Simulation summary

| crystal | space group | case | theory | result | measured |
|---|---|---|---|---|---|
| TiMo$_2$ | I4/mmm | - | GGA-PBEsol | elastic constant C13 127.8 GPa; elastic constant C33 344.2 GPa; elastic constant C44 73.23 GPa; Drude plasma energy (mean over directions) 6.377 eV; Drude plasma energy (in the basal plane) 7.107 eV; Drude plasma energy (along c) 4.580 eV | - |
| IrCu | P4/mmm | - | GGA-PBEsol | elastic constant C13 228.9 GPa; elastic constant C33 271.0 GPa; elastic constant C44 122.8 GPa; Drude plasma energy (mean over directions) 7.510 eV; Drude plasma energy (in the basal plane) 8.042 eV; Drude plasma energy (along c) 6.314 eV | - |
| TaVN | P3m1 | - | r²SCAN | elastic constant C13 185.3 GPa; elastic constant C33 450.9 GPa; elastic constant C44 107.2 GPa; Drude plasma energy (mean over directions) 5.258 eV; Drude plasma energy (in the basal plane) 5.063 eV; Drude plasma energy (along c) 5.627 eV | - |
| AlVC$_2$ | R$\bar{3}$m | - | GGA-PBEsol | elastic constant C13 156.0 GPa; elastic constant C33 460.2 GPa; elastic constant C44 130.8 GPa; Drude plasma energy (mean over directions) 4.689 eV; Drude plasma energy (in the basal plane) 4.972 eV; Drude plasma energy (along c) 4.066 eV | - |
| Al4Sb3As | R3m | - | GGA-PBEsol | elastic constant C13 31.32 GPa; elastic constant C33 110.7 GPa; elastic constant C44 26.88 GPa; Poisson's ratio (Hill average) 0.273; Vickers hardness (empirical estimate) 4.591 GPa; longitudinal speed of sound in a polycrystal 4.870 km/s | - |
| TaVC$_2$ | P$\bar{6}$m2 | - | GGA-PBEsol | elastic constant C13 157.0 GPa; elastic constant C33 729.3 GPa; elastic constant C44 70.96 GPa; Drude plasma energy (mean over directions) 4.922 eV; Drude plasma energy (in the basal plane) 5.434 eV; Drude plasma energy (along c) 3.690 eV | - |
| ScGaAl$_2$N$_4$ | P4mm | - | GGA-PBEsol | elastic constant C13 152.3 GPa; elastic constant C33 393.4 GPa; elastic constant C44 215.0 GPa; Poisson's ratio (Hill average) 0.199; longitudinal speed of sound in a polycrystal 9.643 km/s; transverse speed of sound in a polycrystal 5.910 km/s | - |
| alpha-nickel sulphide | P6$_3$/mmc | - | GGA-PBEsol | elastic constant C13 116.5 GPa; elastic constant C33 243.7 GPa; elastic constant C44 10.85 GPa; Poisson's ratio (Hill average) 0.432; longitudinal speed of sound in a polycrystal 5.667 km/s; transverse speed of sound in a polycrystal 1.958 km/s | - |
| LiBGeS$_4$ | I$\bar{4}$ | - | GGA-PBEsol | elastic constant C13 38.66 GPa; elastic constant C33 62.08 GPa; elastic constant C44 33.60 GPa; Poisson's ratio (Hill average) 0.281; longitudinal speed of sound in a polycrystal 5.171 km/s; transverse speed of sound in a polycrystal 2.854 km/s | - |
| TaMoC$_2$ | P$\bar{3}$m1 | - | GGA-PBEsol | elastic constant C13 259.5 GPa; elastic constant C33 667.6 GPa; elastic constant C44 235.8 GPa; Poisson's ratio (Hill average) 0.248; longitudinal speed of sound in a polycrystal 7.265 km/s; transverse speed of sound in a polycrystal 4.206 km/s | - |
| Al$_4$PAs$_3$ | I$\bar{4}$2m | - | GGA-PBEsol | elastic constant C13 57.37 GPa; elastic constant C33 112.5 GPa; elastic constant C44 53.23 GPa; Poisson's ratio (Hill average) 0.271; Vickers hardness (empirical estimate) 6.176 GPa; longitudinal speed of sound in a polycrystal 6.201 km/s | - |
| Ru$_2$Ir | P$\bar{3}$m1 | - | GGA-PBEsol | elastic constant C13 164.0 GPa; elastic constant C33 746.9 GPa; elastic constant C44 208.8 GPa; Poisson's ratio (Hill average) 0.231; longitudinal speed of sound in a polycrystal 6.483 km/s; transverse speed of sound in a polycrystal 3.836 km/s | - |
| hexagonal vanadium diboride | - | - | GGA-PBEsol | elastic constant C13 134.4 GPa; elastic constant C33 511.5 GPa; elastic constant C44 242.3 GPa; Poisson's ratio (Hill average) 0.168; longitudinal speed of sound in a polycrystal 11.05 km/s; transverse speed of sound in a polycrystal 6.979 km/s | - |
| BeZnS$_2$ | P$\bar{4}$m2 | - | SCAN | elastic constant C13 67.95 GPa; elastic constant C33 139.3 GPa; elastic constant C44 64.89 GPa; Poisson's ratio (Hill average) 0.266; longitudinal speed of sound in a polycrystal 6.758 km/s; transverse speed of sound in a polycrystal 3.818 km/s | - |
| Cu$_2$RhPt | I4/mmm | - | r²SCAN | elastic constant C13 197.6 GPa; elastic constant C33 220.2 GPa; elastic constant C44 99.20 GPa; Drude plasma energy (mean over directions) 5.231 eV; Drude plasma energy (in the basal plane) 5.484 eV; Drude plasma energy (along c) 4.687 eV | - |
| rutile SnO2 | P42/mnm | -1.5% biaxial strain in the (001) plane | GGA-PBEsol | elastic constant C13 161.3 GPa; elastic constant C33 408.6 GPa; elastic constant C44 95.80 GPa; energy relative to the unstrained cell 5.405 meV/atom; mean in-plane stress, positive in tension -4.508 GPa; Poisson's ratio (Hill average) 0.316 | unstrained SnO2 (P42/mnm): C13 156 GPa (single crystal, ultrasonic pulse superposition), C44 103.1 GPa (single crystal, 300 K), Poisson's ratio 0.29 (single crystal, Voigt-Reuss-Hill average of ultrasonic elastic constants); unstrained SnO2 (cassiterite (rutile structure), P42/mnm): C33 449.6 GPa (298 K) |
| MgGeO$_2$ | R$\bar{3}$m | - | GGA-PBEsol | elastic constant C13 96.36 GPa; elastic constant C33 277.9 GPa; elastic constant C44 54.10 GPa; Poisson's ratio (Hill average) 0.300; longitudinal speed of sound in a polycrystal 6.818 km/s; transverse speed of sound in a polycrystal 3.645 km/s | - |
| AlB2-type tantalum diboride | - | - | GGA-PBEsol | elastic constant C13 214.0 GPa; elastic constant C33 473.9 GPa; elastic constant C44 232.9 GPa; Drude plasma energy (mean over directions) 9.136 eV; Drude plasma energy (in the basal plane) 9.043 eV; Drude plasma energy (along c) 9.319 eV | - |
| TiHfCAs | P4/mmm | - | r²SCAN | elastic constant C13 55.01 GPa; elastic constant C33 442.4 GPa; elastic constant C44 81.12 GPa; Poisson's ratio (Hill average) 0.227; longitudinal speed of sound in a polycrystal 6.011 km/s; transverse speed of sound in a polycrystal 3.572 km/s | - |
| CaMg$_2$Bi$_2$ | P$\bar{3}$m1 | - | GGA-PBEsol | elastic constant C13 21.47 GPa; elastic constant C33 62.27 GPa; elastic constant C44 26.17 GPa; Poisson's ratio (Hill average) 0.241; longitudinal speed of sound in a polycrystal 3.508 km/s; transverse speed of sound in a polycrystal 2.050 km/s | - |
| BaAlGa | P$\bar{6}$m2 | - | r²SCAN | elastic constant C13 15.90 GPa; elastic constant C33 71.28 GPa; elastic constant C44 25.71 GPa; Drude plasma energy (mean over directions) 2.853 eV; Drude plasma energy (in the basal plane) 3.300 eV; Drude plasma energy (along c) 1.623 eV | - |
| MgZnO$_2$ | P$\bar{6}$m2 | under biaxial strain of -1% in the (0001) plane | GGA-PBEsol | elastic constant C13 101.2 GPa; elastic constant C33 211.2 GPa; elastic constant C44 82.44 GPa; energy relative to the unstrained cell 2.110 meV/atom; mean in-plane stress, positive in tension -2.587 GPa; Poisson's ratio (Hill average) 0.348 | - |
| Zr2CP | P-3m1 | - | GGA-PBEsol | elastic constant C13 125.1 GPa; elastic constant C33 277.1 GPa; elastic constant C44 62.19 GPa; Drude plasma energy (mean over directions) 3.704 eV; Drude plasma energy (in the basal plane) 3.746 eV; Drude plasma energy (along c) 3.620 eV | - |
| TiMoGe | P3m1 | - | GGA-PBEsol | elastic constant C13 134.1 GPa; elastic constant C33 232.6 GPa; elastic constant C44 42.52 GPa; Drude plasma energy (mean over directions) 3.361 eV; Drude plasma energy (in the basal plane) 3.174 eV; Drude plasma energy (along c) 3.709 eV | - |
| hcp rhenium | P6$_3$/mmc | at a pressure of 8 GPa | GGA-PBEsol | elastic constant C13 268.1 GPa; elastic constant C33 768.7 GPa; elastic constant C44 181.5 GPa; Poisson's ratio (Hill average) 0.305; longitudinal speed of sound in a polycrystal 5.678 km/s; transverse speed of sound in a polycrystal 3.008 km/s | Re (P63/mmc) at ambient pressure: C13 206 GPa (single crystal, 298 K), C33 682.7 GPa (single crystal, 298 K), Poisson's ratio 0.26 (polycrystal, 298 K), transverse speed of sound 2.89 km/s (ultrasonic); Re (hcp, P63/mmc) at ambient pressure: C44 168.5 GPa (single crystal, lowest temperature with data), longitudinal speed of sound 5.36 km/s (293 K) |
| BeHgS$_2$ | P$\bar{4}$m2 | - | GGA-PBEsol | elastic constant C13 64.54 GPa; elastic constant C33 118.8 GPa; elastic constant C44 40.86 GPa; Poisson's ratio (Hill average) 0.319; longitudinal speed of sound in a polycrystal 4.454 km/s; transverse speed of sound in a polycrystal 2.295 km/s | - |
| YGaN2 | P-4m2 | - | GGA-PBEsol | elastic constant C13 118.9 GPa; elastic constant C33 171.4 GPa; elastic constant C44 26.46 GPa; Poisson's ratio (Hill average) 0.390; longitudinal speed of sound in a polycrystal 5.795 km/s; transverse speed of sound in a polycrystal 2.464 km/s | - |
| TaNbC$_2$ | P4/mmm | - | GGA-PBE | elastic constant C13 142.2 GPa; elastic constant C33 663.1 GPa; elastic constant C44 167.0 GPa; Poisson's ratio (Hill average) 0.236; longitudinal speed of sound in a polycrystal 7.275 km/s; transverse speed of sound in a polycrystal 4.277 km/s | - |
| MoTaW2 | P4mm | - | r²SCAN | elastic constant C13 177.3 GPa; elastic constant C33 472.0 GPa; elastic constant C44 112.0 GPa; Drude plasma energy (mean over directions) 7.121 eV; Drude plasma energy (in the basal plane) 7.122 eV; Drude plasma energy (along c) 7.120 eV | - |
| ω-hafnium metal | - | - | AM05 | elastic constant C13 49.06 GPa; elastic constant C33 258.9 GPa; elastic constant C44 52.67 GPa; Poisson's ratio (Hill average) 0.260; longitudinal speed of sound in a polycrystal 3.822 km/s; transverse speed of sound in a polycrystal 2.176 km/s | Hf (P63/mmc): Poisson's ratio 0.3 (97.0 wt% Hf, 2.8 wt% Zr), longitudinal speed of sound 3840 m/s, or 3.84 km/s (polycrystal); Hf (hcp, P63/mmc): transverse speed of sound 2000 m/s |
| GaBP$_2$ | R3m | - | GGA-PBEsol | elastic constant C13 49.92 GPa; elastic constant C33 281.8 GPa; elastic constant C44 73.52 GPa; Poisson's ratio (Hill average) 0.208; Vickers hardness (empirical estimate) 12.19 GPa; longitudinal speed of sound in a polycrystal 7.604 km/s | - |
| sodium titanium disulfide | R$\bar{3}$m | - | GGA-PBEsol | elastic constant C13 40.24 GPa; elastic constant C33 111.8 GPa; elastic constant C44 40.99 GPa; Poisson's ratio (Hill average) 0.242; longitudinal speed of sound in a polycrystal 6.219 km/s; transverse speed of sound in a polycrystal 3.628 km/s | - |